Computed values

At the DFT (PBEsol) level, Ta₃Nb₄N₇ (C2/m) shows an a-axis lattice constant of 13.39 angstrom, a length of lattice vector b of 3.091 angstrom, a unit-cell edge length c of 7.678 angstrom, a ρ_calc of 11.42 g cm⁻³, a mean nearest-neighbour (NN) spacing of 2.164 angstrom and a ∠(a, c) of the conventional cell of 112.1 degrees.
At the DFT (PBEsol) level, MnFeTi₂O₆ (R3) (at 3 GPa) shows a V/N of 10.0 Å³/atom.
According to PBE0, rock-salt lead monotelluride has a theoretical Eg (direct) of 1.738 eV. In experiments on it, the smallest direct gap is 0.32 eV (rocksalt, 300 K, direct).
At the rev-vdW-DF2 level, SbVS₄ (P-6m2) (on the lattice of SbNbS4) shows a net spin moment of 0.13 μ_B/atom.
At the r2SCAN+rVV10 level, SnSi4CGe4 (R3m) shows a D(E) averaged from about 0.2 eV below to about 0.2 eV above EF of 0.094 states/eV per atom.
At the DFT (LDA) level, Sr₂HfTiO₆ (Amm2) (started as Cm) (remark: doubtful: it includes the strain energy of another functional's geometry) shows an energy relative to the Amm2 phase of -0.01 meV/atom.
At the DFT (PBE) level, Fe₂AsBr (P-6m2) (at 15 GPa) shows a D(E) averaged from about 0.2 eV below to about 0.2 eV above EF of 0.898 states/eV per atom, a ⟨vF⟩ of 1.850 10⁵ m/s, a spin polarisation near the Fermi level of -44.90 % and a maximum atom-resolved spin moment of 1.496 Bohr magnetons.
According to DFT (PBE), MgCdHg₂Te₄ (Pmm2) (+0.75% uniaxial strain along [001]) has a V/N of 36.1 Å³/atom.
At the Tersoff (force field) level, 4H-germanium (+1.5% biaxial strain in the (10-10) plane) (remark: without LO-TO splitting) shows a maximum zone-center phonon frequency (no LO-TO splitting) of 326 cm-1. When Ge (Fd-3m) is measured, the highest zone-centre phonon is 300 cm⁻¹ (at room temperature, by Raman spectroscopy, on intrinsic Ge).
At the PBE+U level, NaV₁₁O₁₇ (Cm) shows a net spin moment of 0.07 μ_B/atom.
According to DFT (PBE), CaVS₃ (P4mm) (spins ferromagnetic) has a net spin moment of 0.20 μ_B/atom.
At the MACE-MPA-0 (machine-learned potential) level, Cd₆As₃Bi (R-3m) (remark: without LO-TO splitting) shows a maximum zone-center phonon frequency (no LO-TO splitting) of 176 cm-1.
According to DFT (r2SCAN), ZrTiN₂ (P4/mmm) has a D(E) averaged from about 0.2 eV below to about 0.2 eV above EF of 0.420 states/eV per atom, a ⟨vF⟩ of 7.234 10⁵ m/s and an energy relative to the P-6m2 phase of -65.33 meV/atom.
According to DFT (PBE), In₃GaAs₂Sb₂ (R3m) (-0.5% uniaxial strain along [11-20]) has a unit-cell edge length c of 43.79 angstrom, a ρ_calc of 5.344 g cm⁻³, a mean nearest-neighbour (NN) spacing of 2.688 angstrom, a shortest center-to-vertex distance in the Ga coordination polyhedron of 2.685 angstrom, a longest Ga–X distance (X = first-shell neighbor) of 2.719 angstrom and a strain averaged over the two transverse directions of 0.146 %.
According to DFT (LDA), cuprostibite (dicopper antimonide) (-1.5% biaxial strain in the (001) plane) has a V/N of 15.1 Å³/atom. In the lab, unstrained Cu2Sb (P4/nmm) shows a volume of 16.28 Å³/atom (diffraction).
According to WC, Ag₂FeGeTe₄ (I-42m) (remark: not the ground state) has a D(E) averaged from about 0.2 eV below to about 0.2 eV above EF of 0.780 states/eV per atom, a spin polarisation near the Fermi level of -32.28 % and a maximum atom-resolved spin moment of 2.784 Bohr magnetons.
At the DFT (PBEsol) level, TaWRu₆ (P4/mmm) shows a formation enthalpy of -0.10 eV atom⁻¹.
At the TPSS level, HCoSe2 (Cmcm) (remark: doubtful: it includes the strain energy of another functional's geometry) shows a formation enthalpy of -0.06 eV atom⁻¹.
According to DFT (LDA), W₄S₅Se₃ (Pm) (+3% biaxial strain in the (001) plane, other dimensions held) has a hole effective mass mh* harmonically averaged over directions of 0.675 m_e.
At the SevenNet-l3i5 (machine-learned potential) level, Mg2CdZnO4 (Pm) (+2% biaxial strain in the (001) plane) shows a V/N of 13.7 Å³/atom.
At the DFT (PBE) level, Mg₇MnAs₄ (P-42m) (at 3 GPa) shows a relative change in volume ΔV/V0 of -7.241 %.
At the PET-OMat-S (machine-learned potential) level, Ge₃Si (P3m1) (-1.5% biaxial strain in the (0001) plane) shows an energy difference ΔE with respect to the unstrained lattice of 5.353 meV/atom and a mean in-plane stress (negative in compression) of -2.548 GPa.
According to DFT (r2SCAN), Ba2TiSi2O8 (P4bm) (+4.5% biaxial strain in the (001) plane) has a V/N of 15.3 Å³/atom. As measured, unstrained Ba2TiSi2O8 (P4bm) has a volume of 16.17 Å³/atom (diffraction).
According to DFT (PBE), FeMoPSb (Pm) has an a-axis lattice constant of 6.062 angstrom, a length of lattice vector b of 3.313 angstrom, a unit-cell edge length c of 6.268 angstrom, a ρ_calc of 8.036 g cm⁻³, a mean nearest-neighbour (NN) spacing of 2.418 angstrom and a ∠(a, c) of the conventional cell of 90.14 degrees.
At the DFT (PBEsol) level, wurtzite AlN (P63mc) shows a Debye temperature (elastic) of 915.6 K. Measurements on it find a Debye temperature of 988 K (300 K).
According to PW91, cristobalite-type aluminium orthophosphate (I-4) has a V/N of 14.9 Å³/atom. Measurements on AlPO4 (P3121) find a volume of 12.89 Å³/atom (diffraction).
At the HSE06@PBE level, NaAgIn₂S₄ (C2/m) (at 1 GPa) shows a theoretical Eg (direct) of 2.070 eV.
At the r2SCANh level, Na₂ClF (P4/mmm) shows a theoretical Eg (direct) of 6.800 eV.
According to SCAN, a freestanding sheet of W₂SSe₃ (+2% uniaxial strain in its plane, at right angles to a shortest lattice vector) has a hole effective mass mh* harmonically averaged over directions of 0.382 m_e, an energy difference ΔE with respect to the unstrained lattice of 4.671 meV/atom and a uniaxial stress (tension positive) of 2.486 N/m.
At the WC level, Ge₂N₂O (Cc) (-0.5% uniaxial strain along [010]) shows a CBM effective mass of 0.33 m_e.
According to PBE+D3(BJ), WMo₃S₃Se₅ (P3m1) (-3.6% biaxial strain in the (0001) plane, other dimensions held) (remark: doubtful: the gap is so narrow that the bands may be inverted) has a hole effective mass mh* harmonically averaged over directions of 1.393 m_e.
At the DFT (PBE) level, ZrMoN₂ (P-3m1) shows a V/N of 11.1 Å³/atom.